DFT results

We ran HSE on L12 ScIr3 [Pm-3m] and found that its cell volume per atom is 14.9 Å^3/atom.

We ran PET-OMAD-S (machine-learned potential) on Ta4Au [Fmmm, no. 69] and found that its lowest optical-branch frequency at the BZ center (negative for an imaginary mode) is 36.12 cm⁻¹.

We ran r²SCAN+rVV10 on Hf4N [Cmmm] and found that its density of states N(E) averaged over approximately EF ± 0.2 eV is 0.386 states/eV per atom.

We ran r²SCANh on Sr3Lu2O5Te [P4/mmm] and found that its photon energy at which the absorption coefficient reaches 10 μm⁻¹ is 4.314 eV, its R(589 nm) is 13.54 %, its optical constant n at 589 nm is 2.165, its Im(ñ) at 589 nm is 0.000, its optical constant n at 193 nm is 2.182 and its Im(ñ) at 193 nm is 1.325.

We ran HSE on Y2SSe2 [Immm] and found that its calculated Eg is 1.94 eV.

When CaSn2Sb [P4/mmm, no. 123] is calculated with GGA-PBEsol, the cell volume per atom is 26.1 Å^3/atom.

When Pt5GaP [P4/mmm, no. 123] (lattice parameters set to Pt5SnP values) is calculated with r²SCAN, the mean nearest-neighbor separation is 2.564 Å and the Ga-site bond length averaged over the 12 nearest neighbours is 2.843 Å.

When CsCuS [Cmcm] is calculated with HSE, the calculated Eg^dir is 2.696 eV.

When Ba3Sr3P3ICl2 [Cm, no. 8] (-3.6% (001) biaxial strain) is calculated with HSE12, the lowest optical-branch frequency at the BZ center (negative for an imaginary mode) is 58.69 cm⁻¹.

When YNi2 [Fd-3m] (on the lattice of CmNi2) is calculated with TM, the density of states N(E) averaged over approximately EF ± 0.2 eV is 0.513 states/eV per atom and the maximum spin magnetic moment on a single atom is 0.000 Bohr magnetons.

When CdGa2O4 [P-42m, no. 111] is calculated with r²SCAN+D4, the ΔHf is -1.78 eV/atom. Experiment gives CdGa2O4 (Fd-3m) a formation enthalpy of -1355 kJ/mol (298 K).

We ran PET-OMat-S (machine-learned potential) on Cu3In2FeS6 [C2, no. 5] (remark: not the ground state) and found that its K0 is 70 GPa.

When CsRbCdCa2O4 [Cm, no. 8] is calculated with AM05 (remark: doubtful: it includes the strain energy of another functional's geometry), the ΔHf is -1.72 eV/atom.

When Zr2GeTiO8 [I-4] is calculated with r²SCAN, the ΔHf is -3.17 eV/atom.

When L21 TiCu2Al (+2% (110) biaxial strain) is calculated with r²SCAN+D3(BJ)-ATM, the cell volume per atom is 13.6 Å^3/atom. In the lab, unstrained TiCu2Al (Fm-3m) shows a volume of 13.66 Å³/atom (diffraction).

We ran r²SCAN on B2 MgSc [Pm-3m] and found that its K0 is 53 GPa.